Computed values

Tl$_{9}$CeTe$_{6}$ (thallium cerium telluride) in I4/m was studied in r2SCAN, where its largest atom-resolved magnetic moment equals 1.05 Bohr magnetons, its net magnetization equals 0.02 T and its energy of the lowest non-ferromagnetic order relative to the ferromagnetic state equals 0.0 meV per magnetic atom. Within r2SCAN, RbIrF$_{6}$ (rubidium iridium fluoride) in R$\bar{3}$ (remark: the magnetic order is undecided) is found to have a largest atom-resolved magnetic moment of 0.91 Bohr magnetons, a net magnetization of 0.00 T and an energy of the lowest non-ferromagnetic order relative to the ferromagnetic state of 0.0 meV per magnetic atom. Within PBE, Li3Y2MnAs4 in P-3m1 is found to have a largest atom-resolved magnetic moment of 3.57 Bohr magnetons, a net magnetization of 0.00 T, an abs(P(E$_{F}$)) of 0.0 % and an energy of the lowest non-ferromagnetic order relative to the ferromagnetic state of -6 meV per magnetic atom. Within r2SCAN+U, Ba$_{4}$Ni$_{3}$O$_{9}$ (barium nickel oxide) in Imm2 (remark: the magnetic order is undecided) is found to have a largest atom-resolved magnetic moment of 1.65 Bohr magnetons, a net magnetization of 0.10 T and an energy of the lowest non-ferromagnetic order relative to the ferromagnetic state of 0.0 meV per magnetic atom. Li$_{2}$FeF$_{4}$ (lithium iron fluoride) in P$\bar{1}$ was studied in r2SCAN (remark: the magnetic order is undecided), where its largest atom-resolved magnetic moment equals 3.39 Bohr magnetons, its net magnetization equals 0.40 T and its energy of the lowest non-ferromagnetic order relative to the ferromagnetic state equals -11 meV per magnetic atom. NiCrF$_{5}$ (nickel chromium fluoride) in C2/c was studied in r2SCAN+U, where its largest atom-resolved magnetic moment equals 2.39 Bohr magnetons, its net magnetization equals 0.00 T and its energy of the lowest non-ferromagnetic order relative to the ferromagnetic state equals -6 meV per magnetic atom. Within r2SCAN+rVV10, BaGdI$_{5}$ (barium gadolinium iodide) in C2/c is found to have a largest atom-resolved magnetic moment of 7.00 Bohr magnetons, a net magnetization of 0.00 T and an energy of the lowest non-ferromagnetic order relative to the ferromagnetic state of -1 meV per magnetic atom. MnNb$_{2}$TeS$_{3}$ in Pc was studied in r2SCAN+rVV10, where its largest atom-resolved magnetic moment equals 4.10 Bohr magnetons, its net magnetization equals 0.00 T and its energy of the lowest non-ferromagnetic order relative to the ferromagnetic state equals -23 meV per magnetic atom. Experimentally, CsFeO2 (Pbca) has an ordered moment of 3.9 μB (for Fe, neutron powder diffraction). Within r2SCAN+U, CsFeO$_{2}$ (cesium iron oxide) in Cc is found to have a largest atom-resolved magnetic moment of 3.67 Bohr magnetons, a net magnetization of 0.00 T and an energy of the lowest non-ferromagnetic order relative to the ferromagnetic state of -345 meV per magnetic atom. Within r2SCAN, VNiSn intermetallic in P6$_{3}$/mmc is found to have a largest atom-resolved magnetic moment of 2.11 Bohr magnetons, a net magnetization of 0.00 T, an abs(P(E$_{F}$)) of 0.0 % and an energy of the lowest non-ferromagnetic order relative to the ferromagnetic state of -126 meV per magnetic atom. Within r2SCAN, HgMnSnSe$_{4}$ (mercury manganese tin selenide) in P222 is found to have a largest atom-resolved magnetic moment of 4.28 Bohr magnetons, a net magnetization of 0.00 T and an energy of the lowest non-ferromagnetic order relative to the ferromagnetic state of -17 meV per magnetic atom. Within PBE, Sc$_{5}$Pb$_{3}$C (scandium lead carbide) in P6$_{3}$/mcm is found to have a largest atom-resolved magnetic moment of 0.25 Bohr magnetons, a net magnetization of 0.00 T, an abs(P(E$_{F}$)) of 0.0 % and an energy of the lowest non-ferromagnetic order relative to the ferromagnetic state of -0.6 meV per magnetic atom. C36 MgNi$_{2}$ was studied in r2SCAN (remark: the magnetic order is undecided), where its largest atom-resolved magnetic moment equals 0.37 Bohr magnetons, its net magnetization equals 0.17 T, its abs(P(E$_{F}$)) equals 42 % and its energy of the lowest non-ferromagnetic order relative to the ferromagnetic state equals 0.0 meV per magnetic atom. Gd$_{3}$Si$_{2}$H$_{4}$ in Cmmm was studied in r2SCAN, where its largest atom-resolved magnetic moment equals 6.94 Bohr magnetons, its net magnetization equals 0.00 T, its abs(P(E$_{F}$)) equals 0.0 % and its energy of the lowest non-ferromagnetic order relative to the ferromagnetic state equals -9 meV per magnetic atom. FeAlO$_{2}$(OH)$_{2}$ in Fdd2 was studied in r2SCAN+rVV10, where its largest atom-resolved magnetic moment equals 3.80 Bohr magnetons, its net magnetization equals 0.00 T and its energy of the lowest non-ferromagnetic order relative to the ferromagnetic state equals -203 meV per magnetic atom. CrRhF$_{6}$ (chromium rhodium fluoride) in R$\bar{3}$ was studied in PBE, where its largest atom-resolved magnetic moment equals 2.33 Bohr magnetons, its net magnetization equals 0.35 T and its energy of the lowest non-ferromagnetic order relative to the ferromagnetic state equals 2 meV per magnetic atom. Mn$_{2}$TaAs$_{2}$F$_{3}$ in Amm2 was studied in r2SCAN+rVV10, where its largest atom-resolved magnetic moment equals 3.89 Bohr magnetons, its net magnetization equals 0.00 T, its abs(P(E$_{F}$)) equals 0.0 % and its energy of the lowest non-ferromagnetic order relative to the ferromagnetic state equals -50 meV per magnetic atom. Within r2SCAN+U, V$_{2}$SiO$_{4}$ in Fd$\bar{3}$m is found to have a largest atom-resolved magnetic moment of 2.14 Bohr magnetons, a net magnetization of 0.00 T and an energy of the lowest non-ferromagnetic order relative to the ferromagnetic state of -350 meV per magnetic atom. Within r2SCAN+U, MnOF$_{2}$ in C2/c is found to have a largest atom-resolved magnetic moment of 3.14 Bohr magnetons, a net magnetization of 0.79 T, an abs(P(E$_{F}$)) of 100 % and an energy of the lowest non-ferromagnetic order relative to the ferromagnetic state of 27.7 meV per magnetic atom. Within r2SCAN+U, Ac$_{2}$NiCoO$_{6}$ (actinium nickel cobalt oxide) in P4/mmm is found to have a largest atom-resolved magnetic moment of 1.78 Bohr magnetons, a net magnetization of 0.29 T, an abs(P(E$_{F}$)) of 100 % and an energy of the lowest non-ferromagnetic order relative to the ferromagnetic state of 87 meV per magnetic atom. Mn$_{2}$HF$_{3}$ in P$\bar{4}$2$_{1}$m was studied in r2SCAN+U, where its largest atom-resolved magnetic moment equals 4.24 Bohr magnetons, its net magnetization equals 0.00 T and its energy of the lowest non-ferromagnetic order relative to the ferromagnetic state equals -35 meV per magnetic atom. Within r2SCAN+U, HgMnV$_{2}$O$_{6}$ (mercury manganese vanadium oxide) in I4/mmm is found to have a largest atom-resolved magnetic moment of 3.96 Bohr magnetons, a net magnetization of 0.00 T and an energy of the lowest non-ferromagnetic order relative to the ferromagnetic state of -5 meV per magnetic atom. Within PBE, Zr$_{2}$MnCo$_{4}$Sn intermetallic in I4$_{1}$/amd is found to have a largest atom-resolved magnetic moment of 3.38 Bohr magnetons, a net magnetization of 0.69 T, an abs(P(E$_{F}$)) of 93 % and an energy of the lowest non-ferromagnetic order relative to the ferromagnetic state of 90 meV per magnetic atom. Within r2SCAN+U, SrCaCo$_{2}$O$_{5}$ (strontium calcium cobalt oxide) in P1 is found to have a largest atom-resolved magnetic moment of 2.81 Bohr magnetons, a net magnetization of 0.10 T and an energy of the lowest non-ferromagnetic order relative to the ferromagnetic state of -65 meV per magnetic atom. Experimentally, CrCl3 (R-3) has an ordered moment of 2.86 μB (single crystal, for Cr, 5.5 K, single-crystal neutron diffraction) and a saturation magnetisation of 0.39 T (BiI3 type). Within r2SCAN+rVV10, rhombohedral CrCl$_{3}$ (remark: the magnetic order is undecided) is found to have a largest atom-resolved magnetic moment of 2.70 Bohr magnetons, a net magnetization of 0.40 T and an energy of the lowest non-ferromagnetic order relative to the ferromagnetic state of 0.0 meV per magnetic atom. Within r2SCAN, MnCoB (manganese cobalt boride) in Ima2 is found to have a largest atom-resolved magnetic moment of 2.80 Bohr magnetons, a net magnetization of 1.71 T, an abs(P(E$_{F}$)) of 29 % and an energy of the lowest non-ferromagnetic order relative to the ferromagnetic state of 108 meV per magnetic atom. Within r2SCAN, AgPdF$_{4}$ (silver palladium fluoride) in C2/m is found to have a largest atom-resolved magnetic moment of 0.62 Bohr magnetons, a net magnetization of 0.00 T and an energy of the lowest non-ferromagnetic order relative to the ferromagnetic state of -17 meV per magnetic atom. CaEu(CO$_{3}$)$_{2}$ in P2$_{1}$/m was studied in r2SCAN (remark: the magnetic order is undecided), where its largest atom-resolved magnetic moment equals 6.82 Bohr magnetons, its net magnetization equals 0.65 T and its energy of the lowest non-ferromagnetic order relative to the ferromagnetic state equals 0.0 meV per magnetic atom. Experiment gives NiMnO3 (R-3) an ordered moment of 2.2 μB (for Mn, neutron diffraction). Experiment gives NiMnO3 (ilmenite, R-3) a saturation magnetisation of 0.126 T (298 K). NiMnO$_{3}$ (nickel manganese oxide) in R3c was studied in r2SCAN+U, where its largest atom-resolved magnetic moment equals 2.62 Bohr magnetons, its net magnetization equals 0.25 T and its energy of the lowest non-ferromagnetic order relative to the ferromagnetic state equals -33 meV per magnetic atom. When MnO (phase not stated) is measured, the ordered moment is 4.58 μB (for Mn, type-II antiferromagnetic phase). wurtzite MnO was studied in PBE, where its largest atom-resolved magnetic moment equals 3.68 Bohr magnetons, its net magnetization equals 0.00 T and its energy of the lowest non-ferromagnetic order relative to the ferromagnetic state equals -347 meV per magnetic atom. Within PBE, GdPdGa intermetallic in Pnma is found to have a largest atom-resolved magnetic moment of 6.96 Bohr magnetons, a net magnetization of 0.00 T, an abs(P(E$_{F}$)) of 0.0 % and an energy of the lowest non-ferromagnetic order relative to the ferromagnetic state of -3 meV per magnetic atom. Within r2SCAN+rVV10, Li$_{2}$FeTe$_{2}$ (lithium iron telluride) in Ibam is found to have a largest atom-resolved magnetic moment of 3.26 Bohr magnetons, a net magnetization of 0.00 T and an energy of the lowest non-ferromagnetic order relative to the ferromagnetic state of -54.1 meV per magnetic atom.